Q: What does r²SCAN give for orthorhombic FeNi3P2 (Ibam, No. 72)?
A: The average volume per atom is 11.1 Å3/atom.

Task: estimate the r2SCAN+rVV10 result for C18H10N4O4Zn (P-1).
Answer: average volume per atom 9.9 Å3/atom

Task: estimate the r²SCAN result for monoclinic Pd3Se2 (C2/c, No. 15).
Answer: average volume per atom 17.5 Å3/atom

Q: What does r²SCAN give for CaRuPd2Ga4 (R-3m)?
A: The average volume per atom is 17.4 Å3/atom.

Q: What does r²SCAN give for trigonal CsRbHfF6 (P-31c, No. 163)?
A: The average volume per atom is 23.1 Å3/atom.

Q: What does r2SCAN+rVV10 give for orthorhombic YAlS3 (Ama2, No. 40)?
A: The average volume per atom is 25.3 Å3/atom.

Task: estimate the r²SCAN result for KIn(TeO3)2 (Pnma).
Answer: average volume per atom 16.3 Å3/atom
In the lab, it shows a volume of 16.01 Å³/atom (298 K, diffraction).

Q: What does r²SCAN give for tetragonal Hf2Ag3 (P4/nmm, No. 129)?
A: The average volume per atom is 18.8 Å3/atom.

Q: What does r2SCAN+rVV10 give for monoclinic BaSnBr6 (C2/m, No. 12)?
A: The average volume per atom is 32.8 Å3/atom.

Q: What does r2SCAN+rVV10 give for rhombohedral SrPuBr4 (R-3m, No. 166)?
A: The average volume per atom is 32.3 Å3/atom.

Q: What does r²SCAN give for Cd2P2O7 (P-1)?
A: The average volume per atom is 12.2 Å3/atom.
As measured, Cd2P2O7 (P-1) has a volume of 12.12 Å³/atom (292 K, diffraction).

Q: What does r²SCAN give for cubic Pt2As2O7 (Fd-3m, No. 227)?
A: The average volume per atom is 11.3 Å3/atom.

Q: What does r²SCAN give for hexagonal Ti2V3Ru (P6_3/mmc, No. 194)?
A: The average volume per atom is 14.8 Å3/atom.

Task: estimate the r²SCAN result for tetragonal In5Sn4Bi (P4/mmm, No. 123).
Answer: average volume per atom 27.3 Å3/atom

Q: What does r²SCAN give for tetragonal BaSrLa2 (P4mm, No. 99)?
A: The average volume per atom is 48.0 Å3/atom.

Q: What does r2SCAN+rVV10 give for orthorhombic Rb3Al2Bi3 (Cmcm, No. 63)?
A: The average volume per atom is 38.8 Å3/atom.

Q: What does r²SCAN give for tetragonal Y5Co2Au (I4/mcm, No. 140)?
A: The average volume per atom is 23.9 Å3/atom.

Q: What does r2SCAN+U give for trigonal TlFeW2O8 (P-3m1, No. 164)?
A: The average volume per atom is 17.4 Å3/atom.

Q: What does r²SCAN give for tetragonal Pt2RhGe (P4/mmm, No. 123)?
A: The average volume per atom is 14.7 Å3/atom.

Q: What does r²SCAN give for SrAgCrSe3 (P21/m)?
A: The average volume per atom is 22.7 Å3/atom.

Task: estimate the r2SCAN+rVV10 result for NaGaSiSe4 (Cmcm).
Answer: average volume per atom 25.3 Å3/atom

Task: estimate the r2SCAN+rVV10 result for Hg3SbBr3 (Pm).
Answer: average volume per atom 33.6 Å3/atom

Task: estimate the r²SCAN result for tetragonal Ta2Pt9In (P4/mmm, No. 123).
Answer: average volume per atom 15.8 Å3/atom

Q: What does r2SCAN+U give for triclinic Co2Fe3P6TeO24 (P1, No. 1)?
A: The average volume per atom is 12.2 Å3/atom.